Within WC, tetragonal platinum monosulfide is found to have an enthalpy of formation of -0.46 eV/atom. In the lab, PtS (P42/mmc) shows a formation enthalpy of -19.7 kcal/mol, or -0.427 eV/atom (298 K).
MgCuO₂ in Pmn2₁, No. 31 was studied in PBEsol, where its enthalpy of formation equals -1.54 eV/atom.
YInN2 in P4/nmm was studied in PET-MAD-S 1.6 (machine-learned potential), where its enthalpy of formation equals -0.99 eV/atom.
KScHf₂O₆ in P4/mmm, No. 123 was studied in PBE, where its enthalpy of formation equals -2.89 eV/atom.
LuRe₆Sn₆ in P6/mmm, No. 191 was studied in PET-OMat-S (machine-learned potential), where its enthalpy of formation equals 0.25 eV/atom.
Within PBE+U, RbGdCdSe₃ in Cmcm, No. 63 is found to have an enthalpy of formation of -1.58 eV/atom.
Within vdW-DF-C09, LiFeNbO4 in Imma (remark: doubtful: it includes the strain energy of another functional's geometry) is found to have an enthalpy of formation of -2.31 eV/atom.
Within r²SCAN, ordered Cd₀.₅Zn₀.₅Se in R3̄m, No. 166 (remark: doubtful: it includes the strain energy of another functional's geometry) is found to have an enthalpy of formation of -0.57 eV/atom.
Within r2SCAN+rVV10, PbHgZn₃S₅ in R3m, No. 160 (remark: doubtful: it includes the strain energy of another functional's geometry) is found to have an enthalpy of formation of -0.69 eV/atom.
Within PET-OMat-S (machine-learned potential), lanthanum aluminum germanide in I4₁md, No. 109 is found to have an enthalpy of formation of -0.71 eV/atom.
Ni₃Cu₃Al₂ in R3̄m, No. 166 was studied in MACE-MPA-0 (machine-learned potential), where its enthalpy of formation equals -0.29 eV/atom.
Within SCAN, Al₃PAs₂ in Cm, No. 8 (remark: doubtful: it includes the strain energy of another functional's geometry) is found to have an enthalpy of formation of -0.65 eV/atom.
Within PBE+D3, beta-silicon nitride (started as P63/m) (remark: doubtful: it includes the strain energy of another functional's geometry) is found to have an enthalpy of formation of -1.17 eV/atom. Measurements on it find a formation enthalpy of -828 kJ/mol, or -1.226 eV/atom (powder, 298.15 K, fluorine combustion calorimetry).
Within MACE-MPA-0 (machine-learned potential), Fe₃CoPt₃Ni₅ in Pmmm, No. 47 is found to have an enthalpy of formation of -0.14 eV/atom.
ScY₂AlO₆ in P6̄m2, No. 187 was studied in PBEsol (remark: doubtful: it includes the strain energy of another functional's geometry), where its enthalpy of formation equals -3.46 eV/atom.
Within PBEsol, La₄Ti₃O₁₂ in R3̄, No. 148 (remark: doubtful: it includes the strain energy of another functional's geometry) is found to have an enthalpy of formation of -3.44 eV/atom.
Within r²SCAN, YSc₂N₃ in C2/m, No. 12 (C2/m order with 50% unlike pairs) (remark: doubtful: it includes the strain energy of another functional's geometry) is found to have an enthalpy of formation of -2.09 eV/atom.
ReFeB₈ in C2/m, No. 12 was studied in PBE, where its enthalpy of formation equals -0.08 eV/atom.
YMn₃Nb₃Ge₆ in P6mm, No. 183 was studied in r²SCAN (remark: doubtful), where its enthalpy of formation equals -0.35 eV/atom.
Within PBEsol, BaCaSb4 in Pm is found to have an enthalpy of formation of -0.68 eV/atom.
Within PBE, MnFeNi4Pd2 in P-4m2 is found to have an enthalpy of formation of -0.09 eV/atom.
Within PBEsol, ordered Ge₀.₉Sn₀.₁ in Imm2, No. 44 is found to have an enthalpy of formation of 0.02 eV/atom.
ScAgZr₂O₆ in I4̄2m, No. 121 was studied in SevenNet-l3i5 (machine-learned potential), where its enthalpy of formation equals -2.68 eV/atom.
CuPt-ordered InAs₀.₅Sb₀.₅ was studied in PBE, where its enthalpy of formation equals -0.16 eV/atom.
Cd3Zn3S5Se in Pmm2 was studied in PBE (remark: doubtful: it includes the strain energy of another functional's geometry), where its enthalpy of formation equals -0.44 eV/atom.
Within PET-OMat-S (machine-learned potential), Na₂Al₂SiGe in P4mm, No. 99 is found to have an enthalpy of formation of -0.15 eV/atom.
Within PBEsol, Al₅PAs₃Sb in Cm, No. 8 is found to have an enthalpy of formation of -0.38 eV/atom.
Within vdW-DF-C09, SbVS4 in P63/mmc (remark: doubtful: it includes the strain energy of another functional's geometry) is found to have an enthalpy of formation of -0.64 eV/atom.
MnAs in P63/mmc (started as P63/mmc) was studied in MS2 (remark: doubtful: it includes the strain energy of another functional's geometry), where its enthalpy of formation equals -0.33 eV/atom. In the lab, it shows a formation enthalpy of -57.3 kJ/mol, or -0.297 eV/atom (kaneite, single crystal, 298.15 K).
Within PET-OMAD-S (machine-learned potential), Y₂Sc₃N₅ in Immm, No. 71 is found to have an enthalpy of formation of -1.96 eV/atom.
Within PBE, HfTiSiGe in Pmmm, No. 47 is found to have an enthalpy of formation of -0.44 eV/atom.
Within r2SCAN+rVV10, ScBiAl₂O₆ in R3, No. 146 is found to have an enthalpy of formation of -2.93 eV/atom.